Benchmark for GdRu2Ge2 (I4/mmm)

Lattice constant c: calculated: DFT (PBEsol) 9.85 Å | experiment: 9.895 Å (CeAl2Ga2 type); 9.88 Å (single crystal, 300 K, single-crystal X-ray diffraction)
Lattice constant a: calculated: DFT (PBEsol) 4.212 Å | experiment: 4.231 Å (CeAl2Ga2 type)
Net moment: calculated: WC 1.439 μB/atom; r2SCAN meta-GGA 1.444 μB/atom; DFT-LDA 1.407 μB/atom; r2SCAN+rVV10 1.437 μB/atom; LDA+SOC 1.393 μB/atom; DFT (PBEsol) 1.416 μB/atom | experiment: 1.4 μB (saturation moment per atom, in a saturating field, 2 K, vibrating-sample magnetometry)